Simulation summary

Crystal & Symmetry & System & Method & Calculated band gap [eV] & expt. \\
\hline
GeF2 & Pnma & - & HSE06@PBE & 5.24 & - \\
2H beta-GaSe & - & under biaxial strain of +2% in the (0001) plane, other dimensions fixed & HSE06@PBE & 1.16 & unstrained GaSe (P63/mmc): band gap = 2.01 eV (295 K, photoluminescence peak) \\
InTe & - & atomically thin sheet & r²SCAN+D4+SOC & 1.80 & - \\
YScTa2O8 & P2 & +2% uniaxial strain along [010] & PBEsol0 & 6.48 & - \\